Calculated properties

With the RPA on formation and cohesion (on PBEsol's orbitals), we obtain for orthorhombic Sr2CeO4 (Pbam, orthorhombic) an energy of formation from the elements within the RPA of -3.28 eV per atom.
Calculations on CeEuAl2O6 (Fm-3m) with DFT (PBE) yield a mean atomic volume of 10.7 A^3/atom.
With r2SCAN+U, we obtain for monoclinic CdMnSi2O6 (C2, monoclinic) a formation energy from the elements of -2.56 eV per atom.
With HSE06 hybrid DFT, we obtain for cubic perovskite RbUO3 a calculated minimum direct band gap of 3.76 eV.
With r2SCAN meta-GGA, we obtain for monoclinic Ag2MgFe2S5 (Cm, monoclinic) a mass density of 3.99 g/cm3, an energy above the convex hull of competing phases of 53 meV per atom and a cohesive energy of the solid of 3.79 eV per atom.
Calculations on orthorhombic Ba2LaTaO6 (Cmc21, orthorhombic) with HSE06 hybrid DFT yield a calculated band gap Eg of 4.64 eV.
Calculations on ScNi2Ga (Fm-3m) with the RPA on formation and cohesion (on PBEsol's orbitals) yield an energy of formation from the elements within the RPA of -0.59 eV per atom.
Calculations on LiEu2Cd (I4/mmm) with r2SCAN meta-GGA yield a B0 of 24 GPa.
Calculations on hexagonal Cs3SbO3 (P63, hexagonal) with r2SCAN+rVV10 yield a net magnetic moment μ of 0.00 μB/atom.
With r2SCAN+U, we obtain for palmierite-type Sr3V2O8 a calculated band gap Eg of 4.13 eV. In the lab, it shows an optical gap of 3.75 eV (powder, diffuse reflectance edge).
Calculations on triclinic CoMoI6 (P1, triclinic) with r2SCAN+U+rVV10 yield a mass density of 5.56 g/cm3, an energy above the convex hull of competing phases of 65 meV per atom and an electronic DOS g(EF) of 0.73 per eV per atom.
With r2SCAN meta-GGA, we obtain for monoclinic Ac2ZrTiO6 (P21/c, monoclinic) a formation energy from the elements of -3.49 eV per atom.